L1₀-ordered AgAu by PBE -> volume 17.8 Å³/atom
CaLi₄B₂O₆ [#58] by PBE -> volume 10.2 Å³/atom
GdB6 [Pm-3m] by PBE -> volume 9.9 Å³/atom; vs experimental value: volume 9.93 Å³/atom (diffraction)
vanadium tungsten oxide VWO₅ [#107] by PET-OMat-S (machine-learned potential) -> volume 17.5 Å³/atom
B₅P₂As₂Sb [#119] by GFN1-xTB (tight binding) -> volume 13.2 Å³/atom
lanthanum manganese silicide LaMnSi₂ [#63], biaxially strained by +3.6% in the (100) plane by SevenNet-l3i5 (machine-learned potential) -> volume 19.3 Å³/atom; vs experimental value: unstrained LaMnSi2 (Cmcm): volume 18.86 Å³/atom (293 K, diffraction)
cadmium tin oxide CdSn₅O₆ [#35] by rVV10 -> volume 18.1 Å³/atom
indium gallium nitride InGaN₂ [#115], biaxially strained by -0.5% in the (001) plane by GFN1-xTB (tight binding) -> volume 14.8 Å³/atom
SnSiGe₂ [#160], biaxially strained by -2% in the (0001) plane by PBE -> volume 25.3 Å³/atom
FePtPdNi intermetallic [#47], biaxially strained by -2.4% in the (010) plane by PBE -> volume 13.4 Å³/atom
wurtzite ZnSe [#186] by revPBE+D3 -> volume 23.1 Å³/atom; vs experimental value: volume 22.39 Å³/atom (diffraction)
Al₂Ti₈C₃N₃ [#156] by GFN1-xTB (tight binding) -> volume 10.7 Å³/atom